Computed values

When the (001) face of Al2Cu in Immm (d_slab = 12.4 Å) is calculated with DFT (PBE), the electronic DOS in a window of about ±0.2 eV centered on the Fermi energy is 0.313 states/eV per atom. We ran DFT (PBE) on the (010) surface of Zr2NiP in P21/m (3.6 Å film) and found that its work function is 3.5 eV. When TaNbWSe4S2 in Cm is calculated with PBE+D3(BJ), the mean layer spacing is 6.205 angstrom. When BiSbTe3 in R3m is calculated with PBE+D3, the cell volume per atom is 33 A^3/atom. We ran r2SCAN meta-GGA on the (110) face of chalcopyrite ZnSnAs2 in I-42d (d_slab = 6.2 Å) and found that its valence band maximum below the vacuum level is 5.1 eV. When LiIO3 in P63 is calculated with DFT (PBEsol), the computed largest spacing between adjacent energy levels near the Fermi level is 3.512 eV and the computed E_LUMO − E_HOMO is 3.512 eV. In the lab, it shows a band gap of 4.37 eV (room-temperature experimental gap). We ran rVV10 on a sheet of Ge2SSe in P21/m (2 layers) and found that its electron affinity (EA) is 3.6 eV. We ran DFT (PBE) on a neutral F vacancy (site 2 of 3) in Na5LiF6 in P-3m1 (36-atom host supercell) (remark: doubtful) and found that its net spin magnetic moment per cell is 0.925 μB. When the (110) surface of rock-salt ZnO in Fm-3m (9.0 Å film) is calculated with PET-OMAD-S (machine-learned potential), the surface formation energy is 1.6 J/m². We ran DFT (PBE) on CuAu-type InGaP2 and found that its mixing enthalpy with respect to F-43m InP and F-43m GaP is 20.50 meV per atom. We ran DFT (PBE) on the (010) face of HfZrTiN3 in Imm2 (d_slab = 4.5 Å) and found that its work function is 2.7 eV. We ran vdW-DF on the (101) surface of CoIrSi4 in P4/mmm (6.4 Å film) (remark: doubtful: it includes the strain energy of another functional's geometry) and found that its surface formation energy is 1.1 J/m². We ran PBE+D3 on a nanosheet of BiSb3Se2Te4 in Cm (1L) (remark: doubtful: it includes the strain energy of another functional's geometry) and found that its heat of formation is -0.2 eV atom⁻¹. When MnFePdNi in P4mm is calculated with SevenNet-0 (machine-learned potential), the cell volume per atom is 13 A^3/atom. When the (110) face of HfZrO4 in I41/a (d_slab = 5.4 Å) is calculated with DFT (PBEsol), the electron affinity (EA) is 2.4 eV. When the (11-20) surface of AlB2-type TiB2 in P6/mmm (9.1 Å film) is calculated with r2SCAN meta-GGA, the surface formation energy is 4.2 J/m². When WMoS2Se2 in P3m1 (biaxially strained by -1.5% in the (0001) plane) is calculated with rVV10, the computed largest spacing between adjacent energy levels near the Fermi level is 0.913 eV and the computed E_LUMO − E_HOMO is 0.913 eV. Measurements on WMoS2Se2 (alloy, P63/mmc) find an optical gap of 1.74 eV (nanostructure, UV-Vis absorbance). We ran DFT (PBEsol) on Mo on the Hf site in HfZr3C4 in Cmmm ((110)-oriented, in-plane biaxial strain of -2.4%, 1 of 4 sites doped) and found that its electronic DOS in a window of about ±0.4 eV centered on the Fermi energy is 0.222 states/eV per atom. When VMoH in Cm is calculated with DFT (PBE), the separation of the closest pair of atoms is 1.769 angstrom. When TiMoSi4 in F222 is calculated with DFT (PBEsol), the electronic DOS in a window of about ±0.2 eV centered on the Fermi energy is 0.364 states/eV per atom. We ran WC on the (110) surface of rock-salt ZrN in Fm-3m (6.4 Å film) and found that its electronic DOS in a window of about ±0.2 eV centered on the Fermi energy is 0.461 states/eV per atom. When neutral Te on the S site in Mo2SSeTe2 in P3m1 (24-atom cell, chemical potentials of the pure elements) is calculated with DFT-LDA (remark: doubtful: it includes the strain energy of another functional's geometry), the formation enthalpy is 1.3 eV. When Cd on the Al site (11-fold site) in Pt2Al3 in P-3m1 ((0001)-oriented, in-plane biaxial strain of -0.8%, 1 of 27 sites doped) is calculated with SevenNet-0 (machine-learned potential), the ΔE_sub is 1.2 eV. We ran DFT (PBEsol) on C substituting for As (next to 2 Ga and 2 In) in InGa3As3Sb in Cm (16.7% C) and found that its a-axis length is 13.43 angstrom, its b lattice parameter is 4.022 angstrom, its lattice constant c is 7.074 angstrom, its mean distance between the dopant and its 4 nearest neighbours is 2.096 angstrom and its relative change in mean atomic volume is -7.486 %.